First-principles data

tetragonal TiAlGe in I41/amd, tetragonal | r²SCAN | atomic volume 16.0 A^3/atom
orthorhombic Ca6NiZn3 in Immm, orthorhombic | r²SCAN | atomic volume 27.5 A^3/atom
rhombohedral CsTl4I5 in R-3m, rhombohedral | r2SCAN+rVV10 | atomic volume 38.8 A^3/atom
orthorhombic K2AgVS4 in Fddd, orthorhombic | r2SCAN+rVV10 | atomic volume 25.8 A^3/atom [measured: volume = 26.18 Å³/atom (diffraction)]
cubic LiCa2Ag in Fm-3m, cubic | r²SCAN | atomic volume 27.2 A^3/atom
tetragonal Rb2HgPdCl6 in I4/m, tetragonal | r2SCAN+rVV10 | atomic volume 27.7 A^3/atom
LiCuGe in Pnma | r²SCAN | atomic volume 14.9 A^3/atom
hexagonal Mn2VSe3 in P63/mcm, hexagonal | r²SCAN | atomic volume 19.4 A^3/atom
Tl2SnBr6 in Fm-3m | r2SCAN+rVV10 | atomic volume 31.2 A^3/atom
rhombohedral CsNa3Th2F12 in R3, rhombohedral | r²SCAN | atomic volume 16.4 A^3/atom
orthorhombic Ti5MoSb2 in Pmmm, orthorhombic | GGA-PBEsol | atomic volume 16.8 A^3/atom
rhombohedral Cs3Au3As2 in R-3m, rhombohedral | GGA-PBE | atomic volume 35.5 A^3/atom
PrRh2Si2 in I4/mmm | GGA-PBE | atomic volume 17.4 A^3/atom
tetragonal Zr2Ir2Sn in P4/mbm, tetragonal | r²SCAN | atomic volume 19.0 A^3/atom
orthorhombic Mg2NbNi2As3 in Imm2, orthorhombic | r²SCAN | atomic volume 16.6 A^3/atom
tetragonal Ta10O7 in I4/mmm, tetragonal | GGA-PBE | atomic volume 13.5 A^3/atom
Ba3InS4Br in P-43m | r²SCAN | atomic volume 35.0 A^3/atom
CoHfF6 in Fm-3m | r²SCAN | atomic volume 16.3 A^3/atom
trigonal CdNi2F9 in P3, trigonal | r2SCAN+U | atomic volume 12.1 A^3/atom
TcCo2RuP2 in Pmn21 | r²SCAN | atomic volume 11.6 A^3/atom
LiMgAuSn in F-43m, no spin | r²SCAN | atomic volume 18.2 A^3/atom [measured: LiMgAuSn (F-43m): volume = 16.89 Å³/atom (diffraction)]
orthorhombic Mn3SeS2 in Immm, orthorhombic | HSE06 | atomic volume 18.5 A^3/atom
cubic K2PdI6 in Fm-3m, cubic | r2SCAN+rVV10 | atomic volume 37.4 A^3/atom
tetragonal RhZn3 in I4/mmm, tetragonal, nonmagnetic calculation | r²SCAN | atomic volume 13.5 A^3/atom
trigonal Ba2OTe in P3121, trigonal | HSE06 | atomic volume 36.8 A^3/atom [measured: Ba2OTe (P4/nmm): volume = 31.49 Å³/atom (200 K, diffraction)]
cubic CrPtSb in F-43m, cubic | GGA-PBE | atomic volume 20.1 A^3/atom
orthorhombic VOBr2 in Imm2, orthorhombic | GGA-PBE | atomic volume 25.4 A^3/atom
TlCrF4 in P4/mmm | r²SCAN | atomic volume 15.5 A^3/atom
rhombohedral FeTiO3 in R-3, rhombohedral, nonmagnetic calculation | r2SCAN+U | atomic volume 9.7 A^3/atom [measured: FeTiO3 (R-3): volume = 10.53 Å³/atom (diffraction)]
tetragonal Sr2TiReO6 in P4/mmm, tetragonal | HSE06 | atomic volume 12.2 A^3/atom
monoclinic Li21Co11O32 in C2, monoclinic | r2SCAN+U | atomic volume 8.0 A^3/atom
Cs3Na2In3Br12 in P-4m2 | r²SCAN | atomic volume 34.4 A^3/atom